Calculated properties

HfWN2 (P3m1) by PET-OMat-S (machine-learned potential) → shear modulus (Hill average) 34.78 GPa, Young's modulus (Hill average) 98.82 GPa, elastic constant C11 228.4 GPa, elastic constant C12 159.2 GPa, elastic constant C13 199.8 GPa, elastic constant C33 415.9 GPa
tetragonal Pb3GeSe4 (P4/mmm) by GFN1-xTB (tight binding) (remark: without LO-TO splitting) → highest zone-center phonon 182 cm-1
cubic Fe3Sb (Pm-3m) by SevenNet-l3i5 (machine-learned potential) → longitudinal speed of sound in a polycrystal 4.558 km/s, transverse speed of sound in a polycrystal 2.055 km/s, elastic Debye temperature 288.9 K
HgPSeS2, sheet, on the lattice of HgSbSeS2 by LAK → electron affinity 4.21 eV
Ta2W2Se7Te (P3m1) by LDA (remark: doubtful: it includes the strain energy of another functional's geometry) → formation energy -0.64 eV/atom
PbSnO3 (Amm2), +2.25% biaxial strain in the (010) plane by GW (G0W0 from PBE) → computed smallest direct gap 2.332 eV [experiment: unstrained PbSnO3 (Fd-3m): band gap = 2.8 eV (powder, UV-vis diffuse reflectance)]
rhombohedral AgNbS3 (R-3), R3 ordering, 38% unlike pairs by PBEsol → formation energy -0.59 eV/atom
cubic ordered Ba0.25Sr0.75F2 (Pm-3m) by PBEsol → mean electronic relative permittivity 2.279, long-wavelength refractive index (mean over directions) 1.510, birefringence (extraordinary less ordinary index) 0.000